Simulation summary

CdZnO2 (Pmn21), neutral Zn vacancy, 32-atom cell, from the pure elements | SevenNet-l3i5 (machine-learned potential) | defect formation energy 4.9 eV
Al₆NP₂As₃ (Cm) | PET-MAD-S 1.6 (machine-learned potential) | energy of formation -0.6 eV per atom
InGaSbBi (R3m) | PBE+D3 (remark: doubtful: it includes the strain energy of another functional's geometry) | energy of formation 0.0 eV per atom
rock-salt SrS (Fm-3m), (110) surface, 12.7 Å film | HSE06@PBE | ionization potential 4.8 eV
In4TeSeS2 (Cm), sheet, 2 layers | PBE+D3(BJ) | mean distance to the nearest neighbour 2.597 Å | height between the outermost atoms 14.09 Å | mean spacing of the layers 8.454 Å
yttrium tetraboride (P4/mbm), (100) surface, 10.5 Å thick | r²SCAN | work function 3.8 eV [observed: YB4 (phase not stated): work function = 3.45 eV (1890 K, effective work function, approximate, thermionic emission)]
Ga₃P₂Sb (P3m1), (112̄0) surface, 7.9 Å thick | PBE | electron affinity 4.1 eV
Ga2NP (R3m), (11-20) surface, 7.1 Å film | PBEsol (remark: doubtful: it includes the strain energy of another functional's geometry) | surface energy 0.6 J/m²
thorium digermanide (I4₁/amd) | PET-MAD-S 1.6 (machine-learned potential) | energy of formation -0.6 eV per atom
4Ha-niobium diselenide, free-standing 2D crystal, 2 ML | LDA | work function 5.7 eV [observed: NbSe2 (P63/mmc): work function = 5.9 eV]
ZnSn₃O₄ (Amm2) | MACE-MPA-0+D3(BJ) (machine-learned potential) | shear modulus (Hill average) 16.13 GPa | Young's modulus (Hill average) 42.56 GPa | Poisson's ratio (Hill average) 0.319
beta-mercury sulfide (F4̄3m), (110) surface, 10.4 Å thick | HSE06 | ionization potential 6.1 eV [observed: HgS (phase not stated): ionisation energy = 5.9 eV (photoelectric threshold)]